Computed values

compound	symmetry	system	functional	remark	highest Γ-point phonon frequency [cm^-1]	experiment
GaInSe2	P3m1	-	HSE06+D3	without LO-TO splitting	272	-
ZrMo2O8 (zirconium molybdate)	Pmn2_1	uniaxially strained by +2% along [001], zero transverse strain	PBEsol	without LO-TO splitting	996	-
VNbO5	Pnma	-	PBEsol	without LO-TO splitting	1028	-
InSc3Cd2O8	R-3m	ε_biax = -2.4% in the (0001) plane	r²SCAN	without LO-TO splitting	651	-
GaSr3O	Pm-3m	-	MACE-MPA-0 (machine-learned potential)	without LO-TO splitting	199	-
InHf2N	R3m	-	HSE06	without LO-TO splitting	528	-
Pb2BiInS5	Cmc21	-	r²SCAN	without LO-TO splitting	347	-
Na3LuBr6	R3	on the lattice of Na3LuCl6	r²SCAN	without LO-TO splitting	235	-
PbGe3	I-42d	lattice fixed to that of SnGe3	r²SCAN	without LO-TO splitting	286	-
CdSiTeO6	P312	-	HSE06	without LO-TO splitting	766	-
Al5C3N	P63mc	-3% biaxial strain in the (10-10) plane	PBEsol	without LO-TO splitting	932	unstrained Al5C3N (P63mc): highest zone-centre phonon = 855 cm⁻¹ (powder, Raman backscattering)
AlGaSb2O8	P2	-1% biaxial strain in the (001) plane	r²SCAN	without LO-TO splitting	809	-